Computed values

[r2SCAN+rVV10] ordered Bi2Se0.5S0.5 (P3m1): calculated bandgap = 0.00 eV
[GW (G0W0@PBE)] 4H-silicon carbide, under uniaxial strain of -0.5% in the [0001] direction: calculated bandgap = 3.16 eV [experiment: unstrained SiC (4H, P63mc): band gap 3.27 eV (indirect)]
[DFT (r2SCAN)] La2ScAlO6 (C2/m): calculated bandgap = 4.49 eV
[DFT-PBEsol] Sr2HfZrO6 (P4/mmm): calculated bandgap = 3.42 eV
[DFT-PBEsol] Cs2LiInI6 (P4/mmm), under an applied pressure of 2 GPa: calculated bandgap = 0.00 eV
[PBE+U] NaBiTi2O6 (R3): calculated bandgap = 2.80 eV [experiment: Bi0.5Na0.5TiO3 (rhombohedral perovskite, R3c): band gap 3.3 eV]
[HSE06@PBE] ordered Ge0.25Si0.75O2 (Immm), under biaxial strain of +2.25% in the (001) plane: calculated bandgap = 5.35 eV
[HSE06@PBE] AsF5 (I4/m), +1% biaxial strain in the (001) plane: calculated bandgap = 5.78 eV